DFT results

compound & symmetry & case & method & remark & result & experiment \\
\hline
AsPTe3 & C2/m & - & vdW-DF3-opt1 & doubtful: the cell and its end members may not have kept one structure & mixing energy relative to As2Te3 and P2Te3 in the R-3m structure 6.591 meV atom⁻¹ & - \\
AgPt4La & F-43m, cubic & substitutional Ni on the Pt site, on 1 of 16 sublattice sites & HSE06 & - & density of states within about 0.4 eV of the Fermi energy 0.502 states/eV per atom & - \\
Zn3MgSeTe3 & Pmm2, orthorhombic & neutral Zn-on-Mg antisite, supercell size: 32 atoms & HSE06 & - & mean radial shift ⟨Δr⟩ of the defect's first neighbours (negative if inward) -0.086 Å; largest atomic shift in the host crystal 0.103 Å & - \\
BaAu3Ge & C2/m & Sb substituting for Ge, 1 in 6 & WC & - & density of states within about 0.4 eV of the Fermi energy 0.381 states/eV per atom & - \\
WO2 (tungsten dioxide) & P2_1/c, monoclinic & - & PBEsol & - & atomic volume 9.9 Å^3/atom & volume = 11.09 Å³/atom (diffraction) \\
Ni4Rh2WNb & Cmmm, orthorhombic & - & r²SCAN & - & atomic volume 12.7 Å^3/atom & - \\
Pb2SeO4F2 & C2/c, monoclinic & - & HISS & - & calculated width of the largest electronic gap close to EF 5.676 eV; calculated E_LUMO − E_HOMO 5.676 eV & - \\
(10-10) Os2U surface & P6_3/mmc, hexagonal & slab thickness = 9.3 Å & optPBE-vdW & - & work function φ 4.11 eV & - \\
Mg6SSe5 & C2/m & (010) surface, 17.2 Å film & SCAN & - & E_vac − E_VBM 5.18 eV & - \\
(100) Ni2TbB2C surface & I4/mmm, tetragonal & slab thickness = 5.2 Å & HSE06 & doubtful: it includes the strain energy of another functional's geometry & surface energy σ 2.28 J m-2 & - \\
Nb4Hf3C2N5 & Cm, monoclinic & - & HSEsol & - & density of states within about 0.4 eV of the Fermi energy 0.263 states/eV per atom & - \\
In3PAs2 & Imm2 & (100) surface, 6.4 Å film & PET-MAD-S 1.6 (machine-learned potential) & - & surface energy σ 0.67 J m-2 & - \\
YSc2Rh3 & P4/mmm & - & HSEsol & - & density of states within about 0.4 eV of the Fermi energy 0.285 states/eV per atom & - \\
Pt4Th3 & R-3, rhombohedral & substitutional Ir on the Pt site (site 3 of 3), doped with 6.25% iridium & HSE06 & - & density of states within about 0.4 eV of the Fermi energy 0.485 states/eV per atom & - \\
Ac2SiBr2 & P-3m1, trigonal & two-dimensional crystal, 2 monolayers & r²SCAN+D3(BJ) & - & average nearest-neighbor distance 3.192 Å; thickness t measured between outermost atomic centres 16.98 Å; average interlayer spacing 9.889 Å & - \\
Cd2Hg3S3Se2 & Imm2 & (010) surface, 8.5 Å film & r²SCAN+D3(BJ)-ATM & - & surface energy σ 0.36 J m-2 & - \\
ThCs2H2S4 & P-1, triclinic & - & MACE-MPA-0 (machine-learned potential) & - & formation energy from the elements -1.23 eV per atom & - \\
rhombohedral bismuth ferrite & - & substitutional Ag on the Fe site, on 1 of 8 sublattice sites & HSEsol & - & calculated width of the largest electronic gap close to EF 1.830 eV; calculated E_LUMO − E_HOMO 1.830 eV; net spin magnetisation per cell 3 μ_B; max. atomic spin moment ms 4.037 μ_B & - \\
BaPdAgSb2 & P4/nmm & neutral Ba vacancy, 30-atom cell, from the pure elements & PBEsol & - & energy of formation 4.08 eV & - \\
Ta4CuTe4Se4 & I-4m2 & neutral Cu interstitial, 26-atom cell, from the pure elements & PET-OMat-S (machine-learned potential) & - & energy of formation 0.39 eV & - \\
(100) Zn5Au2Ir surface & I4/mmm, tetragonal & slab thickness = 6.0 Å & PBEsol & doubtful: the cells may differ in a second way, such as a distortion that only some of them made, so their differences needn't come from the stated change & work function φ 4.66 eV & - \\
(110) LuRbFr2F6 surface & Fm-3m, cubic & slab thickness = 13.6 Å & PBEsol & - & E_vac − E_VBM 6.33 eV & - \\
PuOsB4 & Cmmm & (010) surface, 14.1 Å film & optPBE-vdW & not the ground state; doubtful: it includes the strain energy of another functional's geometry & surface energy σ 2.72 J m-2 & - \\
(010) La3PSe2 surface & C2/m, monoclinic & slab thickness = 19.1 Å & HSE06 & - & work function φ 2.44 eV & - \\